Compound, Space group, Case, Theory, Remark, Result, experimental value
Mn2FeS3, P63/mcm, -, DFT-r2SCAN, -, volume 16.3 Å³/atom, -
Ge3Hf, I4/mmm, -, DFT-r2SCAN, -, net magnetic moment 0.00 μB/atom, -
Sb4Sr5V, P1, -, DFT-r2SCAN, -, largest atomic moment 1.68 μB; size of the spin polarisation at Fermi level 21 %, -
CoSbPO6, P312, -, r²SCAN+U+rVV10, -, volume 10.1 Å³/atom, -
LiO2, R-3m, -, r²SCAN+rVV10, -, volume 8.9 Å³/atom, LiO2 (Fm-3m): volume 8.59 Å³/atom (diffraction)
As3Co2Cu3Ni, P63/mmc, -, r²SCAN+rVV10, the magnetic order is undecided, largest atomic moment 0.70 μB; magnetisation 0.00 T; size of the spin polarisation at Fermi level 0.00 %; lead of parallel spins over the best other order -1 meV per magnetic atom, -
CaCuO2, P4/mmm, -, DFT-r2SCAN, -, largest atomic moment 0.47 μB; magnetisation 0.00 T; lead of parallel spins over the best other order -42 meV per magnetic atom, ordered moment 0.51 μB (for Cu)
La2O2Se, I4/mmm, -, DD-RSH-CAM with spin-orbit coupling, -, computed band gap 3.79 eV, -
BeCd2Te3, Cmc21, -, DFT-HSE06, -, net magnetic moment 0.00 μB/atom, -
H4LaY, I41/amd, -, DFT-r2SCAN, -, bulk modulus 73 GPa, -
Al2CaO12Ta4Y, Pmmm, -, r²SCANh, -, largest atomic moment 0.12 μB; magnetisation 0.01 T, -
F16TiY4, P-1, -, r²SCAN+rVV10, -, density 4.20 g/cm³; energy above competing phases 62 meV/atom; cohesive energy 6.02 eV/atom, -
GaNaSn, P63mc, -, r²SCAN+rVV10, -, volume 22.8 Å³/atom, -
F2MgMn2Na2P2, P-3m1, (10-11) surface, DFT-r2SCAN, -, surface energy 0.74 J/m2, -
CaS3V2, R-3c, -, "PBEsol+DMFT at 600 K, paramagnetic", -, largest instantaneous local moment along one axis by DMFT 3.06 μB; paramagnet's largest lasting local moment along one axis by DMFT 2.93 μB; gap of the paramagnet by DMFT 1.5 eV, -
Bi2CuInO6, C2/m, -, r²SCAN+rVV10, -, formation energy -1.26 eV/atom, -
AlBi2Nd, I4122, -, r²SCAN+rVV10, -, volume 28.6 Å³/atom, -
Cu3P2Ti, P-3m1, -, r²SCAN+rVV10, -, volume 13.7 Å³/atom, -
C2Cr5Se, Cmmm, -, DFT-r2SCAN, -, formation energy 0.03 eV/atom, -
HgCdS2, P-4m2, -, DFT-HSE06, -, computed least direct gap 1.23 eV; computed band gap with spin-orbit coupling 1.22 eV, -
Al4Ge3, I-4m2, -, DFT-r2SCAN, -, net magnetic moment 0.00 μB/atom, -
Ge3Rh5Sr, Pnma, non-spin-polarized, DFT-r2SCAN, -, density 9.26 g/cm³; cohesive energy 5.18 eV/atom; states at Fermi level 0.394 per eV per atom, -
F2Pb, P41212, -, G0W0 from r²SCAN (with r²SCAN's spin-orbit coupling added), -, computed least direct gap by G0W0 with spin-orbit coupling 6.57 eV; computed excess of the least direct gap over the band gap by G0W0 with spin-orbit coupling 0.06 eV, -
CuGa2RhS5, R3m, -, r²SCAN+rVV10, -, density 4.65 g/cm³; energy above competing phases 79 meV/atom; cohesive energy 4.14 eV/atom; states at Fermi level 0.22 per eV per atom, -
AsRaRb, Pnma, -, AFQMC on the volume (with the RPA's size correction), -, bulk modulus by AFQMC 16 GPa; volume by AFQMC 40.85 Å³ per atom; correction by AFQMC to the volume -2.0 %, -
Ni2Pt3, P4132, "double counting: fixed, bands: pbesol, kelvin: 600", "PBEsol+DMFT at 600 K with a fixed double counting, paramagnetic", -, "paramagnet's gap by DMFT 0.0 eV; mass enhancement by DMFT 1.72; electronic heat capacity coefficient γ by DMFT, per formula unit 58.4 mJ/(mol K²); paramagnet's largest lasting local moment along one axis by DMFT 0.41 μB; largest instantaneous local moment along one axis by DMFT 1.06 μB", -
As2Ba2Be2Mn2Te5Zn2, I-4m2, (116) surface, r²SCAN+rVV10, perhaps lowered by a distortion, surface energy 0.77 J/m2, -
N3NbSnSr, I4mm, -, DFT-r2SCAN, -, volume 19.7 Å³/atom, -
CrNbSn4, F222, (010) surface, DFT-PBEsol, -, surface energy 1.18 J/m2, -
LiInAlSi2N5, P21, (20-1) surface, DFT-r2SCAN, -, surface energy 1.98 J/m2, -
Ge3La3Sc, P-62m, -, DFT-r2SCAN, the magnetic order is undecided, largest atomic moment 0.05 μB; magnetisation 0.01 T; size of the spin polarisation at Fermi level 9 %; lead of parallel spins over the best other order 2 meV per magnetic atom, -
Hf16O33, P1, non-spin-polarized, r²SCAN+rVV10, -, density 10.05 g/cm³; cohesive energy 7.84 eV/atom, -